Simulation summary

When rock-salt GaTe in Fm-3m (at 2 GPa) is calculated with DFT-r2SCAN, the a is 5.794 Å, the crystallographic density D$_{x}$ is 6.738 g cm⁻³, the average nearest-neighbor distance ⟨d$_{NN}$⟩ is 2.897 Å, the min. Ga–1NN distance is 2.897 Å, the distance from gallium to the furthest atom in its first coordination sphere is 2.897 Å and the relative volume variation is -3.363 %. Measurements on GaTe (monoclinic, C2/m) at ambient pressure find a density of 5.44 g/cm³. We ran DFT-r2SCAN on cation-ordered orthorhombic ZnTiN$_{2}$ and found that its a is 5.660 Å, its cell length b is 6.534 Å, its unit-cell edge length c is 5.196 Å, its crystallographic density D$_{x}$ is 4.883 g cm⁻³ and its average nearest-neighbor distance ⟨d$_{NN}$⟩ is 1.951 Å. We ran DFT-HSE06 on monoclinic Cd$_{5}$HgS$_{3}$Te$_{3}$ in Cm, #8 and found that its a is 16.30 Å, its cell length b is 4.413 Å, its unit-cell edge length c is 10.47 Å, its crystallographic density D$_{x}$ is 5.684 g cm⁻³, its average nearest-neighbor distance ⟨d$_{NN}$⟩ is 2.631 Å and its β (conventional cell) is 105.6 °. We ran DFT-r2SCAN on trigonal Ti$_{3}$MoPd$_{2}$ in P$\bar{3}$m1, #164 (16 GPa) and found that its a is 4.342 Å, its unit-cell edge length c is 10.57 Å, its crystallographic density D$_{x}$ is 8.703 g cm⁻³, its average nearest-neighbor distance ⟨d$_{NN}$⟩ is 2.605 Å, its min. Pd–1NN distance is 2.600 Å and its distance from palladium to the furthest atom in its first coordination sphere is 2.686 Å. When cubic PbTi$_{2}$HfO$_{6}$ in Fm$\bar{3}$m, #225 (8 GPa) is calculated with DFT-r2SCAN, the a is 7.674 Å, the crystallographic density D$_{x}$ is 8.487 g cm⁻³, the average nearest-neighbor distance ⟨d$_{NN}$⟩ is 2.077 Å and the mean bond length between the Hf site and its 12 nearest neighbours is 2.713 Å. When HfMn2Ga5 in I4/mmm (spins ferromagnetic) is calculated with DFT-r2SCAN, the a is 3.940 Å, the unit-cell edge length c is 15.74 Å, the crystallographic density D$_{x}$ is 8.660 g cm⁻³ and the average nearest-neighbor distance ⟨d$_{NN}$⟩ is 2.631 Å. When orthorhombic Sr$_{4}$AuZn$_{3}$ in Pmm2, #25 is calculated with DFT-r2SCAN, the a is 4.574 Å, the cell length b is 4.579 Å, the unit-cell edge length c is 11.78 Å, the crystallographic density D$_{x}$ is 5.006 g cm⁻³ and the average nearest-neighbor distance ⟨d$_{NN}$⟩ is 2.973 Å. When tetragonal GdSH in P4/nmm, #129 is calculated with DFT-PBEsol, the a is 3.770 Å, the unit-cell edge length c is 6.419 Å, the crystallographic density D$_{x}$ is 6.928 g cm⁻³, the average nearest-neighbor distance ⟨d$_{NN}$⟩ is 2.485 Å, the min. S–1NN distance is 2.784 Å and the distance from sulfur to the furthest atom in its first coordination sphere is 2.883 Å. We ran DFT-r2SCAN on orthorhombic Hg1 In1 La1 S3 in #63 (uniaxial [100] strain of +0.5%) and found that its a is 4.300 Å, its cell length b is 14.75 Å, its unit-cell edge length c is 10.76 Å, its crystallographic density D$_{x}$ is 5.359 g cm⁻³, its average nearest-neighbor distance ⟨d$_{NN}$⟩ is 2.593 Å and its min. In–1NN distance is 2.776 Å. We ran DFT-r2SCAN on orthorhombic W$_{2}$RuCo$_{5}$ in Amm2, #38 and found that its a is 4.110 Å, its cell length b is 5.144 Å, its unit-cell edge length c is 8.912 Å, its crystallographic density D$_{x}$ is 13.46 g cm⁻³, its average nearest-neighbor distance ⟨d$_{NN}$⟩ is 2.500 Å and its min. W–1NN distance is 2.501 Å. When triclinic PdO$_{2}$F$_{5}$ in P1, #1 is calculated with r2SCAN+D3(BJ), the a is 3.977 Å, the unit-cell edge length c is 6.180 Å, the crystallographic density D$_{x}$ is 3.959 g cm⁻³ and the average nearest-neighbor distance ⟨d$_{NN}$⟩ is 1.730 Å. When Ti3Pt2NiSi3 in P3m1 (-2% uniaxial strain along [11-20]) is calculated with DFT-r2SCAN, the a is 4.082 Å, the unit-cell edge length c is 10.05 Å, the crystallographic density D$_{x}$ is 7.861 g cm⁻³, the average nearest-neighbor distance ⟨d$_{NN}$⟩ is 2.448 Å, the min. Ni–1NN distance is 2.382 Å and the distance from nickel to the furthest atom in its first coordination sphere is 2.493 Å. We ran DFT-r2SCAN on orthorhombic CaCu$_{2}$O$_{3}$ in Pmmn, #59 (biaxially strained by -1% in the (001) plane) and found that its a is 4.033 Å, its cell length b is 10.02 Å, its unit-cell edge length c is 3.593 Å, its crystallographic density D$_{x}$ is 4.922 g cm⁻³, its average nearest-neighbor distance ⟨d$_{NN}$⟩ is 1.925 Å and its min. O–1NN distance is 1.855 Å. Experiment gives CaCu2O3 (orthorhombic buckled two-leg ladder, Pmmn) a = 9.949 Å (10 K, Pmmn setting, neutron powder diffraction, on the paper's own axes). We ran DFT-r2SCAN on orthorhombic Ag$_{7}$Al in Pmmm, #47 and found that its a is 2.946 Å, its cell length b is 5.805 Å, its unit-cell edge length c is 7.962 Å, its crystallographic density D$_{x}$ is 9.536 g cm⁻³ and its average nearest-neighbor distance ⟨d$_{NN}$⟩ is 2.843 Å. When Ba2Al3GaSe8 in Pm is calculated with DFT-HSE06, the a is 6.231 Å, the cell length b is 11.50 Å, the unit-cell edge length c is 6.514 Å, the crystallographic density D$_{x}$ is 4.280 g cm⁻³, the average nearest-neighbor distance ⟨d$_{NN}$⟩ is 2.535 Å and the β (conventional cell) is 118.5 °. We ran DFT-r2SCAN on tetragonal MgLa$_{2}$Zn$_{3}$Al$_{4}$ in P$\bar{4}$m2, #115 and found that its a is 4.342 Å, its unit-cell edge length c is 11.03 Å, its crystallographic density D$_{x}$ is 4.840 g cm⁻³ and its average nearest-neighbor distance ⟨d$_{NN}$⟩ is 2.719 Å. When CSe2 in Cmce (at 4 GPa) is calculated with r2SCAN+D3(BJ), the a is 5.860 Å, the cell length b is 5.335 Å, the unit-cell edge length c is 8.581 Å, the crystallographic density D$_{x}$ is 4.208 g cm⁻³ and the average nearest-neighbor distance ⟨d$_{NN}$⟩ is 1.690 Å. When CoPt2Ni8 in C2/m is calculated with DFT-PBEsol, the a is 12.80 Å, the cell length b is 3.582 Å, the unit-cell edge length c is 5.664 Å, the crystallographic density D$_{x}$ is 12.22 g cm⁻³, the average nearest-neighbor distance ⟨d$_{NN}$⟩ is 2.439 Å and the β (conventional cell) is 106.1 °. We ran DFT-PBEsol on rhombohedral HgAlBSnO$_{6}$ in R3, #146 and found that its a is 5.117 Å, its unit-cell edge length c is 15.65 Å, its crystallographic density D$_{x}$ is 6.362 g cm⁻³ and its average nearest-neighbor distance ⟨d$_{NN}$⟩ is 1.678 Å. We ran DFT-r2SCAN on orthorhombic Ir$_{2}$Ni$_{12}$CuAg in Cmmm, #65 and found that its a is 7.052 Å, its cell length b is 10.20 Å, its unit-cell edge length c is 5.160 Å, its crystallographic density D$_{x}$ is 11.28 g cm⁻³ and its average nearest-neighbor distance ⟨d$_{NN}$⟩ is 2.461 Å. When PtCu3 in Pmm2 (-2% uniaxial strain along [010]) is calculated with DFT-PBEsol, the a is 2.773 Å, the cell length b is 4.128 Å, the unit-cell edge length c is 4.345 Å, the crystallographic density D$_{x}$ is 12.88 g cm⁻³, the average nearest-neighbor distance ⟨d$_{NN}$⟩ is 2.550 Å and the min. Cu–1NN distance is 2.548 Å. When orthorhombic Ge$_{2}$SeTe in Pmn2$_{1}$, #31 (biaxially strained by +1.2% in the (010) plane) is calculated with r2SCAN+rVV10, the a is 4.023 Å, the cell length b is 11.32 Å, the unit-cell edge length c is 4.678 Å, the crystallographic density D$_{x}$ is 5.485 g cm⁻³, the average nearest-neighbor distance ⟨d$_{NN}$⟩ is 2.642 Å and the min. Ge–1NN distance is 2.538 Å. We ran DFT-r2SCAN on cubic Ru$_{5}$Co$_{3}$ in Im$\bar{3}$m, #229 and found that its a is 5.995 Å, its crystallographic density D$_{x}$ is 10.52 g cm⁻³ and its average nearest-neighbor distance ⟨d$_{NN}$⟩ is 2.596 Å. We ran rVV10 on triclinic C$_{8}$H$_{21}$NO$_{4}$S in P$\bar{1}$, #2 and found that its a is 8.016 Å, its cell length b is 8.392 Å, its unit-cell edge length c is 9.582 Å, its crystallographic density D$_{x}$ is 1.342 g cm⁻³ and its average nearest-neighbor distance ⟨d$_{NN}$⟩ is 1.132 Å. Experiment gives it a = 8.128, b = 8.4, c = 9.856 Å (single crystal, 295 K, single-crystal X-ray diffraction, on the paper's own axes). We ran DFT-HSE06 on Ag2InBS4 in I-4 and found that its a is 5.665 Å, its unit-cell edge length c is 10.09 Å, its crystallographic density D$_{x}$ is 4.814 g cm⁻³ and its average nearest-neighbor distance ⟨d$_{NN}$⟩ is 2.163 Å. When orthorhombic La$_{4}$Ir$_{3}$Zn in Pmm2, #25 is calculated with DFT-r2SCAN, the a is 4.036 Å, the cell length b is 4.465 Å, the unit-cell edge length c is 10.98 Å, the crystallographic density D$_{x}$ is 10.05 g cm⁻³, the average nearest-neighbor distance ⟨d$_{NN}$⟩ is 2.851 Å and the min. La–1NN distance is 2.820 Å. We ran DFT-HSE06 on monoclinic Rb$_{4}$CuAu$_{3}$O$_{8}$ in Cm, #8 and found that its a is 9.647 Å, its cell length b is 11.74 Å, its unit-cell edge length c is 6.564 Å, its crystallographic density D$_{x}$ is 5.399 g cm⁻³, its average nearest-neighbor distance ⟨d$_{NN}$⟩ is 2.145 Å and its β (conventional cell) is 111.6 °. When Nb10Mo in C2/m (at 2 GPa) is calculated with DFT-r2SCAN, the a is 13.44 Å, the cell length b is 4.672 Å, the unit-cell edge length c is 7.070 Å, the crystallographic density D$_{x}$ is 8.810 g cm⁻³, the average nearest-neighbor distance ⟨d$_{NN}$⟩ is 2.777 Å and the min. Mo–1NN distance is 2.756 Å. We ran r2SCAN+rVV10 on monoclinic MoOBr$_{2}$ in C2/m, #12 and found that its a is 13.85 Å, its cell length b is 3.766 Å, its unit-cell edge length c is 6.821 Å, its crystallographic density D$_{x}$ is 5.263 g cm⁻³, its average nearest-neighbor distance ⟨d$_{NN}$⟩ is 2.234 Å and its β (conventional cell) is 105.4 °. We ran DFT-r2SCAN on trigonal Cs$_{2}$LiMnI$_{6}$ in P$\bar{3}$m1, #164 and found that its a is 8.123 Å, its unit-cell edge length c is 7.023 Å, its crystallographic density D$_{x}$ is 4.506 g cm⁻³ and its average nearest-neighbor distance ⟨d$_{NN}$⟩ is 3.084 Å. We ran DFT-r2SCAN on rhombohedral MgFeF$_{6}$ in R$\bar{3}$, #148 and found that its a is 4.979 Å, its unit-cell edge length c is 13.22 Å, its crystallographic density D$_{x}$ is 3.409 g cm⁻³ and its average nearest-neighbor distance ⟨d$_{NN}$⟩ is 1.854 Å. We ran DFT-r2SCAN on trigonal Al$_{6}$AsN$_{5}$ in P31m, #157 and found that its a is 5.637 Å, its unit-cell edge length c is 5.191 Å, its crystallographic density D$_{x}$ is 3.567 g cm⁻³ and its average nearest-neighbor distance ⟨d$_{NN}$⟩ is 1.937 Å.